First-principles data

* SiTeS (P3_221): r²SCAN cell volume per atom 42.9 Å³/atom
* 2H-CuGaO2 (P63/mmc): r2SCAN+U cell volume per atom 10.9 Å³/atom [expt.: CuGaO2 (R-3m): volume = 11.32 Å³/atom (diffraction)]
* K3Mn2O8 (R-3m): GGA-PBEsol cell volume per atom 15.3 Å³/atom
* Y3O4Br (Cmcm): r²SCAN cell volume per atom 15.8 Å³/atom
* Sc2Te3 (P2/m): rev-vdW-DF2 cell volume per atom 29.3 Å³/atom [expt.: Sc2Te3 (Fddd): volume = 29.41 Å³/atom (298 K, diffraction)]
* CuNb2O6 (copper niobate) (Pbcn): r2SCAN+U cell volume per atom 11.3 Å³/atom [expt.: volume = 11.26 Å³/atom (diffraction)]
* zinc blende ZnSe (F-43m): r²SCAN cell volume per atom 22.7 Å³/atom [expt.: volume = 22.55 Å³/atom (diffraction)]
* LuYCo4 (F-43m): r²SCAN cell volume per atom 15.0 Å³/atom
* Cs2Ge4O9 (P212121): r2SCAN0 cell volume per atom 16.6 Å³/atom
* ordered W0.75Mo0.25AlB (Pmm2): r²SCAN cell volume per atom 11.5 Å³/atom
* Ca2InO(OH)3 (R3m): r²SCAN cell volume per atom 13.3 Å³/atom
* Al2B5 (C2/m): r²SCAN cell volume per atom 8.8 Å³/atom